Compound & Space group & System & Functional & Remark & Result & lab value \\
\hline
GaBNSb & P3m1 & +3.6% biaxial strain in the (0001) plane, other dimensions held & LDA & - & average DOS within approximately ±0.2 eV of the Fermi level 0.144 states/eV per atom; E$_{strained}$ − E$_{unstrained}$ 33.07 meV/atom; avg. in-plane stress (+ = tension) 9.289 GPa & - \\
orthorhombic Mo$_{2}$AlRh & Pmm2 & - & r2SCAN & - & volume 14.8 Å^3/atom & - \\
tetragonal Ca$_{8}$LiPd$_{3}$ & P422 & - & MACE-MPA-0 (machine-learned potential) & - & volume 29.5 Å^3/atom & - \\
orthorhombic WTiSiGe & Pmm2 & - & LDA & doubtful: it includes the strain energy of another functional's geometry & ΔH$_{f}$ -0.27 eV atom⁻¹ & - \\
SnZrCl6 & R-3 & +1.6% uniaxial strain along [0001], other dimensions held & HSE06 & - & calculated min. direct gap 3.402 eV; E$_{strained}$ − E$_{unstrained}$ 0.622 meV/atom; longitudinal stress in uniaxial tension (+) or compression (−) 0.423 GPa & - \\
orthorhombic TiPtNiZn & F222 & - & HSE06 & - & calculated electronic band gap 0.00 eV & - \\
monoclinic CdN$_{6}$ & C2 & +2.4% axial strain in the [100] direction & r2SCAN & without LO-TO splitting & maximum zone-center phonon frequency (no LO-TO splitting) 2185 1/cm & - \\
cubic Pd$_{7}$Fe & Fm-3m & - & LDA & - & average DOS within approximately ±0.2 eV of the Fermi level 1.373 states/eV per atom; spin polarisation in the vicinity of the Fermi level -26.73 %; max. atomic spin moment m$_{s}$ 3.196 Bohr magnetons & - \\
tetragonal Mg$_{2}$CdZnSe$_{4}$ & P-4m2 & biaxial ε$_{∥}$ = +2%, (110) plane & r2SCAN & - & lowest optical phonon frequency at Γ (imaginary shown as negative) 42.89 1/cm; average ε$_{∞}$ 5.227; zero-frequency electronic refractive index (directional average) 2.286 & - \\
chalcopyrite ZnSnN$_{2}$ & - & at 2.5 GPa & SevenNet-l3i5+D3(BJ) (machine-learned potential) & - & volume 13.4 Å^3/atom & - \\
orthorhombic Zr$_{2}$RuSi$_{2}$ & Immm & - & MACE-MPA-0 (machine-learned potential) & without LO-TO splitting & maximum zone-center phonon frequency (no LO-TO splitting) 405 1/cm & - \\
hexagonal Ti$_{6}$TaSiC$_{4}$ & P-6m2 & - & LDA & - & ΔH$_{f}$ -0.79 eV atom⁻¹ & - \\
hexagonal SrAg$_{5}$ & P6/mmm & biaxial ε$_{∥}$ = -1.5%, (11-20) plane & r2SCAN & - & average DOS within approximately ±0.2 eV of the Fermi level 0.397 states/eV per atom; E$_{strained}$ − E$_{unstrained}$ 3.189 meV/atom; avg. in-plane stress (+ = tension) -1.529 GPa & - \\
Mg2ZnN2 & I4/mmm & at 16 GPa & r2SCAN & - & calculated min. direct gap 0.523 eV & - \\
rhombohedral CsBrCl$_{2}$ & R-3m & - & PBEsol & - & m$_{e}$* 0.89 m_0 & - \\
Ti4CN3 & Pmmm & on the lattice of Zr4CN3 & r2SCAN+SOC & - & average DOS within approximately ±0.2 eV of the Fermi level 0.546 states/eV per atom & - \\
cubic Gd$_{3}$YO & Pm-3m & at 0.5 GPa & r2SCAN & - & net magnetic moment μ 4.93 μB/atom & - \\
monoclinic YLuCu$_{2}$Te$_{4}$ & P2/m & - & optB88-vdW & - & volume 28.5 Å^3/atom & - \\
rhombohedral PtSe$_{2}$ & R-3m & at 1 GPa & HSE06+D3(BJ) & - & volume 20.7 Å^3/atom & PtSe2 (P-3m1) at ambient pressure: volume 20.18 Å³/atom (diffraction) \\
cubic ordered Mg$_{0.75}$Hg$_{0.25}$S & P-43m & - & r2SCAN & doubtful: two programs disagree under PBEsol & lowest optical phonon frequency at Γ (imaginary shown as negative) 56.13 1/cm & - \\
EuAs2O4I & P4/mmm & - & PBEsol+U+SOC & - & calculated electronic band gap 0.00 eV & - \\
rhombohedral NaIrS$_{2}$ & R-3m & - & LC-ωPBE & - & volume 17.3 Å^3/atom & - \\
tetragonal SrScGa & P4/nmm & using the SrScSn cell parameters & PBEsol & - & product of resistivity and electron mean free path along the c direction 60.91 10⁻¹⁶ Ω m² & - \\
Ba6SiGeO2 & Imm2 & at 2 GPa & r2SCAN & - & volume 29.6 Å^3/atom & - \\